First-principles data

DFT-PBEsol predicts that mercuric telluride (HgTe) (#154) has a V/N of 29.1 Å³ per atom. In experiments on HgTe (F-43m), the volume is 33.85 Å³/atom (diffraction).

DFT-PBE predicts that NiPtGeSi (#4) (-2.25% strain applied along the [100] axis) has a V/N of 14.4 Å³ per atom.

rVV10 gives AlGaAs2 (P-3m1) a V/N of 25.0 Å³ per atom.

DFT-PBEsol predicts that LaRe2SiC (Cmcm) has a V/N of 16.2 Å³ per atom.

DFT-PBEsol predicts that ordered In0.5Al0.5As0.5Sb0.5 (#25) has a V/N of 28.5 Å³ per atom.

DFT (LDA) gives Si3C2Ge (P3m1) (at 4.5 GPa) a V/N of 12.7 Å³ per atom.

LAK predicts that Ca3AsSb (#25) (+2% biaxial strain parallel to (001)) has a V/N of 38.2 Å³ per atom.

DFT-PBEsol gives PdSe2 (Pa-3) a V/N of 19.4 Å³ per atom. When PdSe2 (Pbca) is measured, the volume is 21.20 Å³/atom (diffraction).

DFT-PBEsol gives ordered SnCd0.5Zn0.5O2 (#123) a V/N of 13.8 Å³ per atom.

revPBE gives cubic spinel germanium(IV) nitride a V/N of 10.4 Å³ per atom.

DFT-PBE gives ScLiS2 (#156) a V/N of 22.7 Å³ per atom.

DFT (LDA) gives FeCr2Se4 (C2/m) (-3% biaxial strain in the (010) plane) a V/N of 14.5 Å³ per atom.